Computed values

| compound | space group | method | remark | result | experiment |
|---|---|---|---|---|---|
| spinel Fe2GeO4 | - | hybrid DFT (HSE06) | - | largest atomic moment 3.48 μB; lead of parallel spins over the best other order -3 meV per magnetic atom | ordered moment 4.05 μB (for Fe, the largest amplitude of a modulated moment, at 1.8 K, by neutron diffraction, on a powder) |
| Co9Se6S2 | Fm-3m, #225 | DFT (r2SCAN) | - | largest atomic moment 1.16 μB; magnetisation 0.00 T; size of the spin polarisation at Fermi level 0.00 %; lead of parallel spins over the best other order -25 meV per magnetic atom | - |
| SrLa15Ni8O32 | Cm, #8 | r2SCAN+U | the magnetic order is undecided | largest atomic moment 1.60 μB; magnetisation 0.11 T; size of the spin polarisation at Fermi level 68 %; lead of parallel spins over the best other order -23 meV per magnetic atom | - |
| VSi2O6 | P-1, #2 | DFT (r2SCAN) | the magnetic order is undecided | largest atomic moment 0.76 μB; magnetisation 0.11 T; lead of parallel spins over the best other order 0.0 meV per magnetic atom | - |
| NiMoO4 | Cmcm, #63 | r2SCAN+U+rVV10 | - | largest atomic moment 1.70 μB; magnetisation 0.00 T; lead of parallel spins over the best other order -4 meV per magnetic atom | NiMoO4 (C2/m): ordered moment 1.62 μB (for Ni, 1.5 K, neutron powder diffraction) |
| Mn7Pt2I14 | P-3, #147 | r2SCAN+U+rVV10 | the magnetic order is undecided | largest atomic moment 4.63 μB; magnetisation 0.08 T; lead of parallel spins over the best other order -5 meV per magnetic atom | - |
| MgNiN | P42/mmc, #131 | DFT (r2SCAN) | - | largest atomic moment 0.77 μB; magnetisation 0.32 T; size of the spin polarisation at Fermi level 83 %; lead of parallel spins over the best other order 26 meV per magnetic atom | - |
| TaS2 | P-62c, #190 | r2SCAN+rVV10 | the magnetic order is undecided | largest atomic moment 0.33 μB; magnetisation 0.00 T; size of the spin polarisation at Fermi level 0.00 %; lead of parallel spins over the best other order -1 meV per magnetic atom | - |
| BeNiAl4O8 | Cmc21, #36 | r2SCAN+U | - | largest atomic moment 1.66 μB; magnetisation 0.00 T; lead of parallel spins over the best other order -4 meV per magnetic atom | - |
| Ba3Pt2O7 | Cc | DFT (r2SCAN) | the magnetic order is undecided | largest atomic moment 0.31 μB; magnetisation 0.06 T; size of the spin polarisation at Fermi level 99 %; lead of parallel spins over the best other order 1 meV per magnetic atom | - |
| NiMnFeSb2(PO4)6 | P1, #1 | r2SCAN+U | - | largest atomic moment 4.01 μB; magnetisation 0.00 T; lead of parallel spins over the best other order -1.3 meV per magnetic atom | - |
| LiRh3O6 | C2/m | SCAN | the magnetic order is undecided | largest atomic moment 0.11 μB; magnetisation 0.00 T; size of the spin polarisation at Fermi level 0.00 %; lead of parallel spins over the best other order -2 meV per magnetic atom | - |
| Ti3Ge | P42/n, #86 | DFT (r2SCAN) | - | largest atomic moment 0.67 μB; magnetisation 0.00 T; size of the spin polarisation at Fermi level 0.00 %; lead of parallel spins over the best other order -32 meV per magnetic atom | - |
| KFe10Ge4As | P4/m | DFT (r2SCAN) | - | largest atomic moment 2.81 μB; magnetisation 1.26 T; size of the spin polarisation at Fermi level 27 %; lead of parallel spins over the best other order 94 meV per magnetic atom | - |
| Sc4TiTaC5 | C2 | DFT (r2SCAN) | the magnetic order is undecided | largest atomic moment 0.05 μB; magnetisation 0.08 T; size of the spin polarisation at Fermi level 65 % | - |
| Mn2TiSi4O12 | P-1 | r2SCAN+U+rVV10 | - | largest atomic moment 4.09 μB; magnetisation 0.00 T; lead of parallel spins over the best other order -30 meV per magnetic atom | - |
| Ca5EuMn2N6 | Pm, #6 | DFT (r2SCAN) | - | largest atomic moment 6.45 μB; magnetisation 0.57 T; size of the spin polarisation at Fermi level 100 %; lead of parallel spins over the best other order 16 meV per magnetic atom | - |
| Co3Ir | P2/c, #13 | DFT (r2SCAN) | - | largest atomic moment 2.00 μB; magnetisation 1.47 T; size of the spin polarisation at Fermi level 49 %; lead of parallel spins over the best other order 29 meV per magnetic atom | - |
| MnNi3Al4 | R-3m, #166 | DFT (r2SCAN) | - | largest atomic moment 3.30 μB; magnetisation 0.00 T; size of the spin polarisation at Fermi level 0.00 %; lead of parallel spins over the best other order -54 meV per magnetic atom | - |
| Ba2IrO4 | I4/mmm, #139 | DFT (r2SCAN) | the magnetic order is undecided | largest atomic moment 0.40 μB; magnetisation 0.09 T; size of the spin polarisation at Fermi level 33 %; lead of parallel spins over the best other order 0.0 meV per magnetic atom | ordered moment 0.34 μB (for Ir, muon spin rotation) |
| Cd31NbTe24Se8 | Cmm2, #35 | r2SCAN+rVV10 | the magnetic order is undecided | largest atomic moment 1.68 μB; magnetisation 0.02 T; size of the spin polarisation at Fermi level 75 %; lead of parallel spins over the best other order 0.0 meV per magnetic atom | - |
| GdCu8Cd3Ge4AsTe4Se11 | Pm | r2SCAN+rVV10 | the magnetic order is undecided | largest atomic moment 7.00 μB; magnetisation 0.11 T; lead of parallel spins over the best other order 1 meV per magnetic atom | - |
| GdBiV5O14(PO4) | P1, #1 | DFT (r2SCAN) | the magnetic order is undecided | largest atomic moment 6.90 μB; magnetisation 0.21 T; lead of parallel spins over the best other order 0.0 meV per magnetic atom | - |
| Ti5TaBi2 | P4/mmm | DFT (r2SCAN) | - | largest atomic moment 0.73 μB; magnetisation 0.00 T; size of the spin polarisation at Fermi level 0.00 %; lead of parallel spins over the best other order -25 meV per magnetic atom | - |